crystal & symmetry & case & theory & volume [Å³/atom] & expt. \\
\hline
cubic ordered NaI0.75Br0.25 & No. 221 & - & GGA-PBEsol & 31.4 & - \\
Mg3BPb & Pm-3m & - & r2SCAN meta-GGA & 20.0 & - \\
LaCo2B2 & I4/mmm & +2% uniaxial strain along [001] & CHGNet 0.3.0 (machine-learned potential) & 13.1 & - \\
rutile SnO2 & - & +0.75% biaxial strain parallel to (001) & GGA-PBEsol & 12.4 & unstrained SnO2 (P42/mnm): volume 11.97 Å³/atom (diffraction) \\
rock-salt TaC & Fm-3m & at 2.5 GPa & TPSS & 11.1 & TaC (Fm-3m) at ambient pressure: volume 11.04 Å³/atom (diffraction) \\
Ti2NbCN2 & I4mm & - & GGA-PBEsol & 9.9 & - \\
cubic ordered In0.25Al0.75Sb & No. 215 & - & optB88-vdW & 31.9 & - \\
GeO2 & I41/amd & - & DFT-LDA & 10.2 & GeO2 (P42/mnm): volume 9.21 Å³/atom (diffraction) \\
cubic ordered Ba0.25Ca0.75S & No. 221 & - & PET-OMAD-S (machine-learned potential) & 25.3 & - \\
rhombohedral Na1 O2 Tl1 & No. 166 & -3% biaxial strain parallel to (0001) & PET-MAD-S 1.6 (machine-learned potential) & 12.9 & - \\
Nb2CAs MAX phase & - & - & GGA-PBEsol & 14.0 & - \\
monoclinic Cd2 P2 Sr1 & No. 12 & - & GGA-PBEsol & 23.2 & - \\
tetragonal Ag1 Al3 Ir1 Ni1 & No. 99 & - & PET-OMat-S (machine-learned potential) & 14.1 & - \\
antifluorite Na2S & No. 225 & -1% biaxial strain parallel to (001) & PET-OMAD-S (machine-learned potential) & 22.7 & unstrained Na2S (Fm-3m): volume 23.39 Å³/atom (diffraction) \\
half-Heusler ZrCoSb & F-43m & - & DFT-LDA & 17.8 & - \\
B2 MgAg & - & - & GGA-PBEsol & 17.7 & volume 18.16 Å³/atom (diffraction) \\
cubic Cu1 N1 Zn1 & No. 216 & - & r²SCAN+rVV10 & 10.8 & - \\
half-Heusler ScNiSb & F-43m & at 2.5 GPa & GGA-PBEsol & 17.9 & - \\
rhombohedral GeTe & - & - & GGA-PBEsol & 26.2 & GeTe (Fm-3m): volume 27.16 Å³/atom (diffraction) \\
2H-SiC & P63mc & +1.5% biaxial strain in the (0001) plane & PET-MAD-S 1.6 (machine-learned potential) & 10.7 & unstrained SiC (P63mc): volume 10.34 Å³/atom (diffraction) \\
rock-salt TiC & No. 225 & - & r2SCAN meta-GGA & 10.1 & volume 10.13 Å³/atom (diffraction) \\
cubic ordered InSb0.25As0.75 & No. 215 & - & PBE+D3(BJ) & 30.5 & - \\
zinc-blende CdSe & - & - & LDA+SOC & 27.4 & CdSe (P63mc): volume 28.05 Å³/atom (diffraction) \\
zinc-blende BAs & - & -0.75% [110] uniaxial strain & r2SCAN meta-GGA & 13.6 & unstrained BAs (F-43m): volume 13.63 Å³/atom (diffraction) \\